DFT results

Cs2Cd3Te4 (Ibam), (001) surface by r²SCAN+rVV10 -> ionization energy 3.1 eV
CdSb2O6 (P-31m), (0001) surface by r2SCAN -> ionization energy 7.3 eV
GeMo2Te4Cl2 (P-3m1), (0001) surface by r²SCAN+rVV10 -> ionization energy 5.2 eV
ZnSiN2(100) slab (P4_12_12, No. 92) by r2SCAN -> ionization energy 5.5 eV
K2ReO3 (Immm), (001) surface by r²SCAN+rVV10 -> ionization energy 2.0 eV
BaSrC3(010) slab (P2_1/m, No. 11) by r²SCAN+rVV10 -> ionization energy 2.4 eV
ScAl2BO6(010) slab (Pnma, No. 62) by r2SCAN -> ionization energy 7.3 eV
Ti(OH)4 (Fdd2), (100) surface by r²SCAN+U+rVV10 -> ionization energy 7.4 eV
WMoO6(100) slab (P-43m, No. 215) by r2SCAN -> ionization energy 7.8 eV
BaMgNi3O8(0001) slab (R-3m, No. 166), no spin by r²SCAN+U -> ionization energy 3.2 eV
FeAsO4(001) slab (P-1, No. 2) by r²SCAN+U -> ionization energy 8.1 eV
In4Sn3O12(112) slab (P-1, No. 2) by r2SCAN -> ionization energy 7.0 eV
CdIn2S4 (Imma), (001) surface by r2SCAN -> ionization energy 6.8 eV
NaLiCa2Lu2Si2O8F4(100) slab (P2_1, No. 4) by r2SCAN -> ionization energy 6.3 eV
CdGeAs2N4(001) slab (P2_1, No. 4) by r²SCAN+rVV10 -> ionization energy 5.3 eV
CuAl3PN5 (C2221), (101) surface by r2SCAN -> ionization energy 4.5 eV
GaAlSb2(11-20) slab (R3m, No. 160) by r2SCAN -> ionization energy 4.9 eV
Ga2TiO5(10-2) slab (P2_1/c, No. 14) by r2SCAN -> ionization energy 7.5 eV
CsSnI3(100) slab (P4/mbm, No. 127) by r²SCAN+rVV10 -> ionization energy 5.2 eV; vs lab value: CsSnI3 (Pnma): ionisation energy = 5.63 eV (powder, He I UPS after Ar sputtering)
perovskite CdTiO3(120) slab (Pnma, No. 62) by r2SCAN -> ionization energy 7.2 eV
CaCeV2O8(100) slab (I-4m2, No. 119) by r2SCAN -> ionization energy 7.6 eV
Lu2Ti3O7S2(100) slab (Cmc2_1, No. 36) by r2SCAN -> ionization energy 7.0 eV
B4C(010) slab (Cm, No. 8) by r2SCAN -> ionization energy 5.5 eV
Ba2BiNbO6(11-20) slab (R-3, No. 148) by r2SCAN -> ionization energy 5.7 eV